Calculated properties

Task: estimate the DFT-PBE result for monoclinic Ir7Ni [C2/m] ((100) plane strained biaxially by +2.4%, remaining dimensions unchanged).
Answer: theoretical bandgap energy 0.00 eV

Task: estimate the HSE06@PBE result for monoclinic MgCd2HgSe4 [Cm].
Answer: theoretical bandgap energy 1.44 eV

Task: estimate the DFT-PBE result for orthorhombic PbSnSTe [Pmm2] (-0.5% (001) biaxial strain).
Answer: strain energy E_s 0.408 meV per atom and average in-plane normal stress (+ tensile, − compressive) -0.419 GPa

Task: estimate the MACE-MPA-0 (machine-learned potential) result for monoclinic ordered Sn0.0625Si0.4375Ge0.5 [Cm] (+2.4% (100) biaxial strain).
Answer: mean atomic volume 23.3 Å³ per atom

Q: What does MACE-MPA-0 (machine-learned potential) give for Fe4Pd [Fmmm]?
A: The G_Hill is 64.49 GPa, the E_Hill is 173.1 GPa, the Voigt-Reuss-Hill Poisson ratio ν_VRH is 0.342, the longitudinal wave velocity of the polycrystalline aggregate is 5.616 km/s, the polycrystalline transverse sound velocity is 2.751 km/s and the Debye temperature derived from elastic moduli is 392.7 K.

Task: estimate the DFT-PBE result for an isolated sheet of InGaNb2S4Se4.
Answer: average distance from each atom to its closest neighbor 2.450 angstrom, separation of the outermost nuclei along the surface normal 3.202 angstrom, lattice parameter along the a axis 7.263 angstrom, lattice parameter b 13.41 angstrom and average distance from the Ga site to its 6 nearest neighbors 2.691 angstrom

Task: estimate the LAK result for cubic ordered Al0.25Ga0.75N [P-43m].
Answer: theoretical smallest direct gap 3.046 eV
As measured, Al0.25Ga0.75N (alloy, P63mc) has a band gap of 3.95 eV (film, 106 nm, 300 K, spectroscopic ellipsometry).

Q: What does DFT-r2SCAN give for hexagonal NbRu4MoC6 [P-6m2]?
A: The theoretical bandgap energy is 0.00 eV.

Task: estimate the PET-OMat-S (machine-learned potential) result for orthorhombic NaH2AlCO5 [Imma].
Answer: mean atomic volume 10.1 Å³ per atom
In experiments on it, the volume is 9.84 Å³/atom (diffraction).

Task: estimate the DFT-PBE result for orthorhombic TiVO4 [Cmmm].
Answer: DOS within ~0.2 eV of E_F 0.462 states/eV per atom, spin polarization around the Fermi energy 99.04 % and max. atomic spin moment m_s 0.828 μ_B

Task: estimate the DFT-r2SCAN result for stannite-type copper zinc germanium sulfide.
Answer: mean atomic volume 18.5 Å³ per atom

Q: What does vdW-DF2 give for monoclinic NbPtTe4 [C2/m] (remark: doubtful: it relaxed to a cell whose proportions differ from the given one's by over 8%)?
A: The E_f is -0.22 eV/atom.